Simulation summary

At the PBEsol level, cubic MnS2 [Pa-3, cubic] shows an a of 5.437 Å.
According to PBE, CsRbZn2Br6 [P-6m2] (remark: doubtful) has a harmonic mean of the directional hole effective masses of 1.230 m₀.
At the r²SCAN level, a neutral vacant H site (Va_H) (next to 6 H, 3 Hf and 1 Zr) in orthorhombic ordered Hf0.5Zr0.5H2 [Imma, orthorhombic] (24-site supercell) shows an average outward displacement of the defect's nearest neighbors of -0.014 Å and a maximum displacement of a host atom from its unrelaxed position of 0.038 Å.
At the PBEsol level, hexagonal Hf6FeGa2 [P-62m, hexagonal] shows an a of 7.699 Å and a c-axis length of 3.283 Å.
At the r²SCAN level, tetragonal IrCu(110) [P4/mmm, tetragonal] (11.3 Å slab) shows a density of electronic states g(E) within roughly 0.2 eV on either side of the Fermi level of 1.627 states/eV per atom.
According to HSE06@PBE, an ultrathin sheet of hexagonal InTe [P63/mmc, hexagonal] (1L nanosheet) has a calculated lowest direct bandgap of 2.276 eV. When InTe (P63/mmc) is measured, the band gap is 2.1 eV (film, 1 layer, scanning tunnelling spectroscopy).
According to SevenNet-l3i5+D3(BJ) (machine-learned potential), orthorhombic Ag2Bi2TeSCl4 [Amm2, orthorhombic] has a formation energy per atom of -0.65 eV/atom.
According to PBEsol, C substituting for N (next to 1 Ga, 2 Mg and 1 Sn) in MgScGaSnN4 [Pm] (under +3.6% of biaxial strain in the (100) plane (on the ordered crystal's own axes), 1 in 16) has an energy of substitution of 3.73 eV.
According to PET-OMAD-S (machine-learned potential), tetragonal BeTa2 [I4/mcm, tetragonal] has a V/N of 14.5 A^3/atom.
At the HSE06 level, trigonal In2NP(11-20) [P3m1, trigonal] (7.8 Å slab) shows a calculated lowest direct bandgap of 1.237 eV.
At the PBE level, L12 Pd3Fe(111) [Pm-3m, cubic] (4.4 Å slab) shows a net spin moment of 1.03 μ_B/atom.
According to HSE06@PBE, β-AlGaO3(100) (5.2 Å slab) has a calculated lowest direct bandgap of 4.030 eV. In experiments on AlGaO3 (alloy, R-3c), the band gap is 6.45 eV (film, XPS energy-loss onset).
According to LDA, a neutral interstitial H atom (H_i) in hexagonal WMo2C3 [P-6m2, hexagonal] (relative to the pure elements, supercell of 24 atoms) (remark: doubtful: it includes the strain energy of another functional's geometry) has an energy of formation of 0.10 eV.
According to r²SCAN, an Al-for-Si substitution (Al_Si) (site 2 of 5) in monoclinic ordered Si2.5Ge0.5N4 [Cc, monoclinic] (sublattice concentration 1/10) has an a of 7.850 Å, a b lattice parameter of 13.70 Å, a c-axis length of 5.681 Å, a mean distance between the dopant and its 4 nearest neighbours of 1.829 Å and a ΔV_atom/V_atom of 1.705 %.
At the LDA level, monoclinic MgZn2S3(010) [Cc, monoclinic] (17.2 Å slab) shows an electron affinity (EA) of 3.65 eV.
At the PBE level, monoclinic ordered Ga0.75Al0.25As(010) [Cm, monoclinic] (8.2 Å slab) shows an electron affinity (EA) of 3.97 eV.
At the PBE level, Sn3PbSe4 [Pm-3m] shows a V/N of 28.3 A^3/atom.
At the r²SCAN level, alpha-NaAlO2(11-20) (5.7 Å slab) shows a calculated bandgap of 4.45 eV.
According to PBE, monoclinic PtNiGeSi(010) [P21/m, monoclinic] (7.1 Å slab) has a density of electronic states g(E) within roughly 0.2 eV on either side of the Fermi level of 0.441 states/eV per atom.
At the PBE level, the (11-20) surface of Mg2HgZn2Te5 [R3m] (6.8 Å film) shows an ionization potential of 5.34 eV.
According to LDA, an ultrathin sheet of rhombohedral Bi2SeTe2 [R3m, rhombohedral] (2 layers thick) (remark: doubtful) has an electron affinity (EA) of 5.45 eV.
According to PBE+D3, a Hg-for-Al substitution (Hg_Al) in orthorhombic AlB2P3 [Cmc21, orthorhombic] (sublattice concentration 1/12) (remark: doubtful: it includes the strain energy of another functional's geometry) has an energy of substitution of 2.00 eV.
According to PBE+D3(BJ), an ultrathin sheet of monoclinic HfTiS2Se2 [Pm, monoclinic] (1L nanosheet) has a ⟨d_NN⟩ of 2.494 Å, a thickness t measured between outermost atomic centres of 3.199 Å, an a of 3.556 Å and a b lattice parameter of 6.157 Å.
According to SevenNet-l3i5 (machine-learned potential), ScGaO3 [R32] has an elastic stiffness constant C44 of 66.61 GPa, a max. Γ phonon freq. (computed cell) of 630.2 cm⁻¹, a ν (Hill average) of 0.319, a longitudinal acoustic velocity (polycrystalline average) of 7.566 km s⁻¹, a v_t (polycrystal) of 3.898 km s⁻¹ and a Debye characteristic temperature from elastic data of 584.0 K.
At the PBE level, a Te-for-Cl substitution (Te_Cl) (next to 1 Li) in tetragonal Cs2LiInCl4 [P4mm, tetragonal] (sublattice concentration 1/16) (remark: doubtful: it includes the strain energy of another functional's geometry) shows an energy of substitution of 3.64 eV.
According to PET-OMat-S (machine-learned potential), WMoIrCu5 [Amm2] has a max. Γ phonon freq. (computed cell) of 230.4 cm⁻¹.
At the SCAN level, orthorhombic WMo2Si6(001) [C222, orthorhombic] (13.2 Å slab) shows an E_vac − E_F of 4.19 eV.
According to PBE+D3(BJ), Re3S4Cl [P-1] (remark: doubtful) has an effective mass of electrons of 1.15 m₀.
At the optB88-vdW level, bcc Fe(111) (4.0 Å slab) shows a density of electronic states g(E) within roughly 0.2 eV on either side of the Fermi level of 1.172 states/eV per atom, a spin polarization P close to the Fermi level of -6.51 % and a maximum site-projected spin moment of 2.942 μB.
According to PBEsol, the (110) surface of BNbO4 [I41/amd] (8.8 Å film) has an ionization potential of 7.90 eV.
At the AM05 level, a Fe-for-Zn substitution (Fe_Zn) in trigonal ordered Mg0.5Zn0.5O [P3m1, trigonal] (sublattice concentration 1/9) (remark: doubtful: it includes the strain energy of another functional's geometry) shows an energy of substitution of 1.68 eV.
At the HSE06@PBE level, NaSnP [P63mc] shows a calculated lowest direct bandgap of 2.062 eV.